When HfSnO4 [Cmmm] (uniaxially strained by -1.5% along [010], zero transverse strain) is calculated with DFT-LDA, the theoretical VBM–CBM gap is 2.07 eV.
When cubic barium fluoride is calculated with r2SCAN+rVV10, the theoretical direct band gap is 7.234 eV. Experimentally, it has a smallest direct gap of 11.0 eV (far-UV reflectance).